Rb2PtS2 in Immm | HSE06@PBE | theoretical VBM–CBM gap: 2.4 eV
HfPtSi in F-43m, (111) plane strained biaxially by +1.5%, remaining dimensions unchanged | PBE0@PBE | theoretical VBM–CBM gap: 2.0 eV
Mo2NbCN2 in I4mm | PBEsol | theoretical VBM–CBM gap: 0.0 eV
hcp ruthenium in P63/mmc, pressure: 4.5 GPa | LDA | theoretical VBM–CBM gap: 0.0 eV; vs experimental value: Ru (hexagonal, P63/mmc) at ambient pressure: band gap = 0 eV (a metal, no gap)
BeWO4 (beryllium tungstate) in F-43m | GW (G0W0@PBE) | theoretical VBM–CBM gap: 7.2 eV
B2NAs in P-4m2, under uniaxial strain of +1.5% in the [110] direction | revTPSS | theoretical VBM–CBM gap: 0.0 eV
Li5Zr2 in R-3m | PBEsol | theoretical VBM–CBM gap: 0.0 eV
c-boron nitride | GW (G0W0@PBE) | theoretical VBM–CBM gap: 6.0 eV; vs experimental value: band gap = 6.4 eV (zincblende, 300 K)
Tl3TaS4 in I-43m | HSE06@PBE | theoretical VBM–CBM gap: 3.2 eV; vs experimental value: band gap = 2.7 eV (optical absorption edge)
SiGe in P-3m1 | HSE06 | theoretical VBM–CBM gap: 0.7 eV; vs experimental value: Si0.5Ge0.5 (alloy, amorphous): optical gap = 1.43 eV (film, hydrogenated a-Si,Ge:H, about 50 at.% Ge, magnetron sputtered, Tauc plot)
Ruddlesden-Popper barium orthostannate in I4/mmm | WC | theoretical VBM–CBM gap: 2.7 eV
diamond (carbon) | r2SCAN | theoretical VBM–CBM gap: 4.3 eV; vs experimental value: band gap = 5.47 eV (diamond II)